According to PBE+D3(BJ), ordered InSe0.5S0.5 (P-3m1) has a volume of 27.9 Å³/atom.
At the PBE level, zirconium tungsten telluride (ZrWTe8) (P422) shows a volume of 31.4 Å³/atom.
At the PET-OMat-S (machine-learned potential) level, Ta5NbC2N4 (Imm2) shows a volume of 11.8 Å³/atom.
At the PBEsol level, the Ru-Rh-Co-Al compound Ru3RhCo2Al6 (P2/m) shows a volume of 12.6 Å³/atom.
At the MACE-MPA-0 (machine-learned potential) level, thenardite (Na2SO4) shows a volume of 13.3 Å³/atom. In experiments on it, the volume is 12.67 Å³/atom (diffraction).
At the SevenNet-l3i5 (machine-learned potential) level, Ru4Co2CuNiAl4 (C2/m) shows a volume of 12.7 Å³/atom.
At the GFN1-xTB (tight binding) level, aluminum gallium arsenide (Al5GaAs6) (P31m) shows a volume of 22.0 Å³/atom.
According to PBEsol, tantalum tungsten silicide (Ta2WSi6) (C222) has a volume of 14.0 Å³/atom.
According to EAM (force field), Cu4ZrPd3 (Im-3m) has a volume of 14.3 Å³/atom.
According to PET-OMAD-S (machine-learned potential), mercury lithium telluride (HgLiTe) (Pnma) has a volume of 23.2 Å³/atom.
According to r2SCAN, the La-Y-Al compound LaYAl6 (P-6m2) has a volume of 21.0 Å³/atom.
At the rigid-ion Morse (force field) level, ordered Sn0.5Si0.5O2 (I41md) shows a volume of 10.2 Å³/atom.